cesium hexafluorobismuthate in Cmcm, No. 63 by PBE => magnetic moment per atom 0.00 μB/atom
InMo4O6 in P4/mbm, No. 127 by r2SCAN => magnetic moment per atom 0.00 μB/atom
AgMgScF6 in Imma by r2SCAN => magnetic moment per atom 0.00 μB/atom
Y(OH)2I in P21/m by r2SCAN+rVV10 => magnetic moment per atom 0.00 μB/atom
SrGaGe in P63/mmc, No. 194 by r2SCAN => magnetic moment per atom 0.00 μB/atom
chromium(II) sulfide in I4/m, No. 87 by r2SCAN+rVV10 => magnetic moment per atom 0.00 μB/atom
Os6ZnB3 in P-6m2 by PBE => magnetic moment per atom 0.00 μB/atom
Mn2MoO5 in I41/amd, No. 141 by r2SCAN => magnetic moment per atom 0.00 μB/atom
Ra2TiTcO6 in Amm2, No. 38 by r2SCAN+rVV10 => magnetic moment per atom 0.00 μB/atom
SrMoN2 in P63/mmc, No. 194 by r2SCAN => magnetic moment per atom 0.00 μB/atom
MoBe2C2 in P63/mmc by PBE => magnetic moment per atom 0.00 μB/atom
BaLa4Ir2Sn in I4/mcm, No. 140 by PBE => magnetic moment per atom 0.00 μB/atom
Ba2FeReO6 in Fm-3m by r2SCAN => magnetic moment per atom 0.30 μB/atom; vs experiment: saturation moment per atom 0.3 μB (ordered double perovskite, high-field magnetization)
Na2MnTe2 in Ibam, No. 72 by HSE06 => magnetic moment per atom 0.00 μB/atom
RbAuCl3 in I4/mmm, No. 139 by r2SCAN+rVV10 => magnetic moment per atom 0.00 μB/atom
Mn3FeSi in P213, No. 198 by r2SCAN (remark: the magnetic order is undecided) => magnetic moment per atom 0.00 μB/atom